Calculations on VN (vanadium mononitride) in Fm3̄m (at 9 GPa) with GGA-PBEsol (remark: without LO-TO splitting) yield a highest zone-center phonon of 424 cm-1.
With GGA-PBEsol, we obtain for Hf₂ZrTiO₈ in P4̄2m a volume of 11 Å³/atom.
With GGA-PBEsol, we obtain for BaB₂ZrO₆ in R3̄ (-2% biaxial strain in the (0001) plane) a lattice constant a of 5.068 Å, a lattice constant c of 17.46 Å, a density of 4.439 g/cm³, a mean distance to the nearest neighbour of 1.578 Å, a shortest distance from Zr to its first shell of neighbours of 2.074 Å and a longest distance from Zr to its first shell of neighbours of 2.074 Å.
With PET-OMat-S (machine-learned potential), we obtain for WGeSi2O8 in C2/m (+1% uniaxial strain along [010]) a volume of 10 Å³/atom.
With r²SCAN, we obtain for PbGe₃Se₂Te₂ in C2/m (remark: doubtful: it includes the strain energy of another functional's geometry) a formation energy of -0.2 eV/atom.
With r2SCAN+rVV10, we obtain for a sheet of GeSb₂S₄ (+2.4% uniaxial strain in its plane, at right angles to a shortest lattice vector, other dimensions held) (remark: doubtful: the gap is so narrow that the bands may be crossed or inverted) a calculated smallest direct gap of 0.396 eV.
Calculations on Pb₂ZrSnO₆ in Fm3̄m (at 2.5 GPa) with mBJ yield a calculated band gap of 3.7 eV.
With GGA-PBE, we obtain for Cs₄HgCdTe₂ in R3̄m an electron effective mass of 0.33 m_e.
With MACE-MPA-0+D3(BJ) (machine-learned potential), we obtain for trigonal tellurium (+1.2% uniaxial strain along [1-100]) (remark: doubtful: it relaxed to a cell whose proportions differ from the given one's by over 8%) a volume of 31 Å³/atom. As measured, unstrained Te (P3121) has a volume of 33.94 Å³/atom (diffraction).
With r2SCAN+rVV10, we obtain for bct Sn in I4/mmm a volume of 26 Å³/atom. When Sn (I4/mmm) is measured, the volume is 29.51 Å³/atom (diffraction).
Calculations on WC-type MoN in P-6m2 with PET-OMat-S (machine-learned potential) yield a volume of 10 Å³/atom. Measurements on MoN (P63mc) find a volume of 10.01 Å³/atom (diffraction).
With MEAM (force field), we obtain for FeCoNi₂ in Cm (+1% biaxial strain in the (001) plane) an energy relative to the unstrained cell of 1.971 meV/atom and a mean in-plane stress, positive in tension of 2.765 GPa.
With EAM (force field), we obtain for CoCu in P6̄m2 an elastic constant C44 of 49.48 GPa, a Poisson's ratio (Hill average) of 0.311, a longitudinal speed of sound in a polycrystal of 5.011 km/s, a transverse speed of sound in a polycrystal of 2.624 km/s and an elastic Debye temperature of 387.3 K.
With PET-OMat-S (machine-learned potential), we obtain for Ru₃Ir₂Co in P3̄m1 an elastic constant C44 of 155.9 GPa, a Poisson's ratio (Hill average) of 0.236, a longitudinal speed of sound in a polycrystal of 5.848 km/s, a transverse speed of sound in a polycrystal of 3.437 km/s and an elastic Debye temperature of 474.5 K.
Calculations on YbSnWO6 in P4mm with GGA-PBEsol yield a volume of 13 Å³/atom.
With GGA-PBEsol, we obtain for rock-salt SnS in Fm-3m (remark: without LO-TO splitting) a highest zone-center phonon of 71 cm-1.